Calculated properties

rocksalt caesium fluoride by GGA-PBE -> mean atomic volume 28.5 A^3/atom [observed: volume 27.11 Å³/atom (diffraction)]
wurtzite zinc monosulfide, -3% [0001] uniaxial strain, lateral dimensions fixed by HSE06@PBE -> computed minimum direct band gap 3.639 eV [observed: unstrained ZnS (2H, P63mc): band gap 3.91 eV (2 K, gap at Gamma)]
C11b TaNi₂, +2% [110] uniaxial strain, lateral dimensions fixed by GGA-PBEsol -> ⟨dNN⟩ 2.567 angstrom, minimum first-shell distance around Ta 2.567 angstrom, first-shell Ta bond distance (max.) 2.605 angstrom
LiAg in P-6m2, on the lattice of LiPt by GGA-PBEsol -> 300 K lattice-scattering resistivity along c 7.202 uOhm cm